First-principles data

formula	symmetry	system	functional	remark	calculated band gap [eV]	observed
Pd5Sn	R32	-	DFT-LDA	-	0.0	-
WV2SiC4	P3m1	-	HSE06 hybrid DFT	-	0.0	-
indium gallium zinc oxide	R3m	-4.5% uniaxial strain along [11-20]	LC-ωPBE	-	8.4	unstrained InGaZnO4 (R-3m): band gap 3.27 eV (powder, optical gap)
3R-tantalum(IV) selenide	R3m	+3% shear strain between [1-100] and [11-20]	rVV10	-	0.0	unstrained TaSe2 (R3m): band gap 0 eV (a metal, no gap)
Sc2GaN3	C2/m	-	HSE06 hybrid DFT	-	1.7	-
BiSbSeTe2	P2/m	+1.5% uniaxial strain along [010]	DFT-LDA	-	0.0	-
AgCuAu<sub>2</sub>Ba<sub>4</sub>As<sub>4</sub>	Imm2	-	r²SCAN+rVV10	-	0.0	-
high-temperature hexagonal barium monoaluminate	-	-	r²SCAN+D3(BJ)-ATM	-	4.6	BaAl2O4 (P63): optical gap 6.5 eV (roughly, at 10 K, by ultraviolet excitation spectroscopy, on a powder)
Al<sub>4</sub>Hf<sub>3</sub>B<sub>2</sub>	R32	-	HISS	-	0.0	-
Ca2SeS2	C2/m	-	HSE06 hybrid DFT	-	1.8	-
VTi<sub>3</sub>C<sub>2</sub>Sb<sub>2</sub>	P3m1	-	MS1	-	0.0	-
Ta2AuZn	Cmm2	-	DFT (PBEsol)	-	0.0	-
GaInSSe	C2/m	-	DD-r²SCANH	-	2.0	-
Ga<sub>4</sub>AsSb<sub>3</sub>	P-4m2	-	HSE06 hybrid DFT	-	0.7	GaAs0.25Sb0.75 (alloy, F-43m): band gap 0.68 eV (polycrystal, 300 K, optical)
Ra2SrBr6	P-62m	on the lattice of Ba2SrBr6	LAK	-	4.4	-
GeSiC<sub>2</sub>	P-4m2	+2.4% biaxial strain in the (001) plane	PBEsol+D3(BJ)	-	1.6	-
Ni<sub>3</sub>Li	Pm-3m	-	PBEsol+DMFT	-	0.0	-
AlNi<sub>2</sub>Sc	P6<sub>3</sub>/mmc	-	HSE06 hybrid DFT	-	0.0	-
W3VSe4Te4	Pmm2	-	HSEsol	-	0.0	-
Ga<sub>2</sub>SbSe<sub>4</sub>	I4/m	-	HSE06 hybrid DFT	-	0.0	-
Mo<sub>2</sub>Ta<sub>2</sub>CN<sub>3</sub>	Pm	-	LAK	-	0.0	-
Pt<sub>4</sub>S<sub>3</sub>Se<sub>5</sub>	P3m1	+1% biaxial strain in the (0001) plane	HSE06+D3(BJ)	doubtful: it relaxed to a cell whose proportions differ from the given one's by over 8%	0.0	-
Ni<sub>2</sub>FeTe<sub>3</sub>	R-3c	-	r²SCAN+rVV10	-	0.0	-
Cs<sub>6</sub>OTe<sub>2</sub>	Fm-3m	-	evGW0@PBEsol	-	3.0	-
Ga2Sc2AlN5	R3m	-	r2SCAN meta-GGA	-	1.2	-
Al<sub>2</sub>InAs<sub>2</sub>P	P3m1	-	PBEsol0	-	2.2	-
ScCuSi<sub>2</sub>O<sub>6</sub>	R32	-	DFT (PBEsol)	-	1.0	-
Nb<sub>3</sub>W<sub>5</sub>	Pm	-	HSE06 hybrid DFT	-	0.0	-
KLi2SbS4	I-42m	+4.5% shear strain between [110] and [001]	HISS	-	3.8	-
Nb<sub>2</sub>HfO<sub>7</sub>	Pa-3	-	TPSSh	-	4.7	-
PdBaO<sub>3</sub>	C2/m	-	DFT-LDA	-	1.4	-
GaHgCdAgTe<sub>4</sub>	I-4	-	r2SCAN meta-GGA	-	0.5	-